Compound; Symmetry; Case; Method; Remark; Result; observed
B8 FeO; P63/mmc; +3% uniaxial strain along [11-20]; DFT-PBE; -; "unit-cell edge length a 2.849 Å; c-axis length 5.426 Å; ρ 6.136 g/cm^3; ⟨dNN⟩ 2.138 Å; d_min(Fe–first shell) 2.138 Å; longest Fe–X distance (X = first-shell neighbor) 2.149 Å"; unstrained FeO (wuestite, Fm-3m): density 6 g/cm³
Mo6CaS8; R-3; -0.8% uniaxial strain along [0001]; DFT-PBEsol; -; mean atomic volume 17.8 Å^3/atom; -
Hf4ZrW3C8; Cm; (001) biaxial strain, ε = -2.4%; DFT-PBEsol; -; "density of states N(E) averaged over approximately EF ± 0.4 eV 0.262 states/eV per atom; mean in-plane stress (negative in compression) -15.77 GPa"; -
fcc Cu; -; -; revPBE; -; incompressibility 127 GPa; bulk modulus 140 GPa (fcc)
YTaO4; P-4m2; -; DFT-PBEsol; without LO-TO splitting; ω_max(Γ) 665 cm⁻¹; YTaO4 (M fergusonite (monoclinic)): highest zone-centre phonon 825 cm⁻¹ (Raman-active modes only, Raman spectroscopy)
Bi2Sb4Se3Te6; -; nanosheet, biaxially strained in plane by +2%; PET-OMat-S+D3(BJ) (machine-learned potential); -; "E_strained − E_unstrained 5.426 meV per atom; average in-plane stress σ2D (+ tensile, − compressive) 1.361 N/m"; -
B6N5P; P-6m2; -; rev-vdW-DF2; without LO-TO splitting; ω_max(Γ) 1769 cm⁻¹; -
PbPSe3; P21/c; -; DFT-PBEsol; doubtful: the k-points may have missed a band edge, or a crossing of bands; CBM effective mass 0.74 mₑ; -
MnAu2; I4/mmm; -; DFT-r2SCAN; -; magnetic moment per atom 1.40 μB/atom; saturation moment per atom 1.16 μB (in a saturating field, field-induced ferromagnetic state, above 20 kOe)
GeSiN2O; Cm; (001) biaxial strain, ε = +2%; DFT-PBEsol; -; "unit-cell edge length a 5.749 Å; lattice parameter b 9.293 Å; c-axis length 4.963 Å; ρ 3.625 g/cm^3; ⟨dNN⟩ 1.723 Å; d_min(N–first shell) 1.721 Å"; -
trigonal Se; P3121; -; DFT-PBE; doubtful; unit-cell edge length a 4.504 Å; a = 4.366, c = 4.959 Å (hexagonal (hP3))
SiO2; I4_1/amd; -; revPBE+D3(BJ); -; calculated minimum vertical band gap 6.952 eV; SiO2 (P42/mnm): optical gap 8.75 eV (single crystal, 290 K, optical absorption threshold)
CuCoAl2; P4/mmm; -; revPBE; -; calculated band gap Eg 0.00 eV; -
Ta3SbO10; Amm2; -; DFT-r2SCAN; -; CBM effective mass 1.11 mₑ; -
CaZn3O4; Cm; -; DFT-PBE; -; E_f -1.73 eV atom⁻¹; -
Sr2RuO2S2; I4/mmm; +0.75% biaxial strain in the (110) plane; DFT-PBEsol; -; "unit-cell edge length a 4.039 Å; c-axis length 14.78 Å; ρ 5.131 g/cm^3; ⟨dNN⟩ 2.346 Å; d_min(Ru–first shell) 2.020 Å; longest Ru–X distance (X = first-shell neighbor) 2.020 Å"; -
L12 Pt3Sn; Pm-3m; -2.25% biaxial strain in the (110) plane; DFT-PBEsol; -; minimum optical phonon frequency ω_min at the Γ point (imaginary modes negative) 76.49 cm⁻¹; -
GeWO5; Amm2; -; DFT-PBE; -; density of states N(E) averaged over approximately EF ± 0.2 eV 0.123 states/eV per atom; -
CuGeAs; F-43m; -; MACE-MPA-0 (machine-learned potential); -; minimum optical phonon frequency ω_min at the Γ point (imaginary modes negative) 73.08 cm⁻¹; -
AgInBr2; P-3m1; (0001) biaxial strain, ε = +4.5%; DFT-PBE; -; "E_strained − E_unstrained 9.464 meV per atom; mean in-plane stress (negative in compression) 1.140 GPa"; -
ZnCuOS; Pmmm; -; LDA+U; -; "density of states N(E) averaged over approximately EF ± 0.2 eV 0.415 states/eV per atom; average vF 4.333 10⁵ m/s"; -
Nb4AsP3; Pmm2; biaxially strained by +2% in the (001) plane, cell otherwise fixed; SCAN; -; density of states N(E) averaged over approximately EF ± 0.2 eV 0.134 states/eV per atom; -
TiTaSiGe; Cm; +5.4% shear strain between [001] and [010]; PET-OMAD-S (machine-learned potential); -; "E_strained − E_unstrained 7.422 meV per atom; shear stress τ 2.853 GPa"; -
hexagonal LiZnSb; -; at a pressure of 6 GPa; DFT-r2SCAN; -; "unit-cell edge length a 4.294 Å; c-axis length 6.915 Å; ρ 5.838 g/cm^3; ⟨dNN⟩ 2.647 Å; d_min(Sb–first shell) 2.607 Å; longest Sb–X distance (X = first-shell neighbor) 3.148 Å"; "LiZnSb (GaGeLi type, P63mc) at ambient pressure: density 5.222 g/cm³; LiZnSb (P63mc) at ambient pressure: a = 4.428, c = 7.154 Å (powder XRD)"
In2PAs; R3m; -; GFN1-xTB (tight binding); -; "G_Hill 18.27 GPa; Young's modulus (Voigt–Reuss–Hill average) 49.75 GPa; C11 88.39 GPa; C12 47.55 GPa; C13 42.51 GPa; C33 95.83 GPa"; -
Sr2FeSO6; Fm-3m; -; DFT-PBE; -; magnetic moment per atom 0.40 μB/atom; -
Ca6SnGeO2; P4/mmm; -; DFT (LDA); without LO-TO splitting; ω_max(Γ) 385 cm⁻¹; -
K3TaO8; I-42m; (001) biaxial strain, ε = +0.75%; DFT-PBEsol; without LO-TO splitting; ω_max(Γ) 899 cm⁻¹; unstrained K3TaO8 (I-42m): highest zone-centre phonon 833 cm⁻¹ (powder, room-temperature Raman)
InGaO3; Cm; +3% uniaxial strain along [010]; PBE+D3; -; "mh* (harmonic average over directions) 2.606 mₑ; E_strained − E_unstrained 6.504 meV per atom; σ_uniaxial (tensile > 0) 5.458 GPa"; -
HfWO5; Pm; -; MACE-MPA-0 (machine-learned potential); without LO-TO splitting; ω_max(Γ) 836 cm⁻¹; -
ZrMoS4; P-6m2; -; r2SCAN+rVV10; -; E_f -1.27 eV atom⁻¹; -
LaNiZn2; Cmmm; uniaxial [010] strain of +2.4%; DFT-PBEsol; doubtful; E_strained − E_unstrained 2.383 meV per atom; -